Computed values

hcp Ag [P6_3/mmc, no. 194], +1% (0001) biaxial strain, out-of-plane dimension fixed by DFT (PBE) → resistivity–mean free path product in the basal plane 8.606 10⁻¹⁶ Ω m², product of resistivity and electron mean free path along the c direction 9.002 10⁻¹⁶ Ω m², average in-plane stress (σxx + σyy)/2 (tensile > 0) 1.964 GPa
tetragonal Hf2Pd [I4/mmm, no. 139], -1% biaxial strain parallel to (001) by DFT (PBEsol) → resistivity–mean free path product in the basal plane 12.16 10⁻¹⁶ Ω m², product of resistivity and electron mean free path along the c direction 11.66 10⁻¹⁶ Ω m², strain energy 2.191 meV atom⁻¹, average in-plane stress (σxx + σyy)/2 (tensile > 0) -1.620 GPa
B2 AuZn [Pm-3m, no. 221], +1% uniaxial deformation along [111] by DFT (PBEsol) → resistivity–mean free path product in the basal plane 8.160 10⁻¹⁶ Ω m², product of resistivity and electron mean free path along the c direction 8.024 10⁻¹⁶ Ω m², strain energy 0.816 meV atom⁻¹, longitudinal stress in uniaxial tension (+) or compression (−) 1.639 GPa
hexagonal ordered Zr0.5Ti0.5N [P-6m2, no. 187] by r2SCAN meta-GGA → resistivity–mean free path product in the basal plane 23.39 10⁻¹⁶ Ω m², product of resistivity and electron mean free path along the c direction 8.114 10⁻¹⁶ Ω m²
trigonal WTaCSi [P3m1, no. 156], cell parameters taken from WMoCSi by DFT (PBEsol) → resistivity–mean free path product in the basal plane 12.25 10⁻¹⁶ Ω m², product of resistivity and electron mean free path along the c direction 10.23 10⁻¹⁶ Ω m²
TaW2 [P-3m1] by DFT (PBEsol) → resistivity–mean free path product in the basal plane 8.629 10⁻¹⁶ Ω m², product of resistivity and electron mean free path along the c direction 8.532 10⁻¹⁶ Ω m²
Al [Fm-3m], -0.8% biaxial strain in the (111) plane by r2SCAN meta-GGA → resistivity–mean free path product in the basal plane 5.386 10⁻¹⁶ Ω m², product of resistivity and electron mean free path along the c direction 5.217 10⁻¹⁶ Ω m², strain energy 0.935 meV atom⁻¹, average in-plane stress (σxx + σyy)/2 (tensile > 0) -1.370 GPa
AuCu I, +1.5% (001) biaxial strain, out-of-plane dimension fixed by DFT (PBEsol) → resistivity–mean free path product in the basal plane 7.599 10⁻¹⁶ Ω m², product of resistivity and electron mean free path along the c direction 8.889 10⁻¹⁶ Ω m², strain energy 6.779 meV atom⁻¹, average in-plane stress (σxx + σyy)/2 (tensile > 0) 4.908 GPa
alpha-Ta2C [P-3m1] by r2SCAN meta-GGA → resistivity–mean free path product in the basal plane 24.08 10⁻¹⁶ Ω m², product of resistivity and electron mean free path along the c direction 19.73 10⁻¹⁶ Ω m²
hcp Sc [P6_3/mmc, no. 194], under an applied pressure of 3 GPa by DFT (PBE) → resistivity–mean free path product in the basal plane 13.47 10⁻¹⁶ Ω m², product of resistivity and electron mean free path along the c direction 5.026 10⁻¹⁶ Ω m²
Nb, -1.5% biaxial strain parallel to (001) by optB86b-vdW → resistivity–mean free path product in the basal plane 3.742 10⁻¹⁶ Ω m², product of resistivity and electron mean free path along the c direction 3.861 10⁻¹⁶ Ω m²
hexagonal Lu [P6_3/mmc, no. 194] by r2SCAN meta-GGA → resistivity–mean free path product in the basal plane 15.40 10⁻¹⁶ Ω m², product of resistivity and electron mean free path along the c direction 6.069 10⁻¹⁶ Ω m², Hill-averaged Poisson ratio 0.235, longitudinal sound velocity vl (polycrystalline) 2.942 km s⁻¹, polycrystalline shear wave velocity 1.731 km s⁻¹, θD from elastic constants 186.0 K; vs measured: Poisson's ratio = 0.261 (polycrystal, 295 K), longitudinal speed of sound = 2.765 km/s (293 K), transverse speed of sound = 1.574 km/s (293 K), Debye temperature = 183.2 K (calorimetric, at 0 K)
tetragonal YC2 [I4/mmm], -3% uniaxial strain along [001], other dimensions held by r2SCAN meta-GGA → resistivity–mean free path product in the basal plane 12.61 10⁻¹⁶ Ω m², product of resistivity and electron mean free path along the c direction 7.604 10⁻¹⁶ Ω m², strain energy 21.17 meV atom⁻¹, longitudinal stress in uniaxial tension (+) or compression (−) -17.43 GPa
tetragonal Pt2Si [I4/mmm, no. 139], -1.5% biaxial strain parallel to (001) by r2SCAN meta-GGA → resistivity–mean free path product in the basal plane 16.43 10⁻¹⁶ Ω m², product of resistivity and electron mean free path along the c direction 6.484 10⁻¹⁶ Ω m², strain energy 8.782 meV atom⁻¹, average in-plane stress (σxx + σyy)/2 (tensile > 0) -6.022 GPa
trigonal TaWSi [P3m1, no. 156] by r2SCAN meta-GGA → resistivity–mean free path product in the basal plane 11.83 10⁻¹⁶ Ω m², product of resistivity and electron mean free path along the c direction 9.654 10⁻¹⁶ Ω m²
tetragonal Ti2CuIn [I4/mmm, no. 139] by DFT (PBEsol) → resistivity–mean free path product in the basal plane 5.562 10⁻¹⁶ Ω m², product of resistivity and electron mean free path along the c direction 11.78 10⁻¹⁶ Ω m²
bct In, under an applied pressure of 2 GPa by DFT (PBEsol) → resistivity–mean free path product in the basal plane 6.415 10⁻¹⁶ Ω m², product of resistivity and electron mean free path along the c direction 7.325 10⁻¹⁶ Ω m²
cubic Rb [Im-3m, no. 229], +1.6% biaxial strain parallel to (111) by r2SCAN meta-GGA → resistivity–mean free path product in the basal plane 26.86 10⁻¹⁶ Ω m², product of resistivity and electron mean free path along the c direction 26.96 10⁻¹⁶ Ω m², strain energy 0.737 meV atom⁻¹, average in-plane stress (σxx + σyy)/2 (tensile > 0) 0.081 GPa
tetragonal MoCoCu2 [P4mm, no. 99] by r2SCAN meta-GGA → resistivity–mean free path product in the basal plane 7.976 10⁻¹⁶ Ω m², product of resistivity and electron mean free path along the c direction 20.91 10⁻¹⁶ Ω m²
MoSiC2 [P-4m2] by r2SCAN meta-GGA → resistivity–mean free path product in the basal plane 7.482 10⁻¹⁶ Ω m², product of resistivity and electron mean free path along the c direction 9.124 10⁻¹⁶ Ω m²
rhombohedral ZrVWC2 [R3m, no. 160] by DFT (PBEsol) → resistivity–mean free path product in the basal plane 14.99 10⁻¹⁶ Ω m², product of resistivity and electron mean free path along the c direction 15.09 10⁻¹⁶ Ω m², Hill-averaged Poisson ratio 0.257, longitudinal sound velocity vl (polycrystalline) 6.668 km s⁻¹, polycrystalline shear wave velocity 3.811 km s⁻¹, θD from elastic constants 551.0 K
AlB2-type YSi2 by r2SCAN meta-GGA → resistivity–mean free path product in the basal plane 6.697 10⁻¹⁶ Ω m², product of resistivity and electron mean free path along the c direction 12.97 10⁻¹⁶ Ω m²
hexagonal Ti [P6/mmm, no. 191] by DFT (PBEsol) → resistivity–mean free path product in the basal plane 13.65 10⁻¹⁶ Ω m², product of resistivity and electron mean free path along the c direction 15.46 10⁻¹⁶ Ω m²
tetragonal LaC2 [I4/mmm] by r2SCAN meta-GGA → resistivity–mean free path product in the basal plane 14.53 10⁻¹⁶ Ω m², product of resistivity and electron mean free path along the c direction 9.361 10⁻¹⁶ Ω m²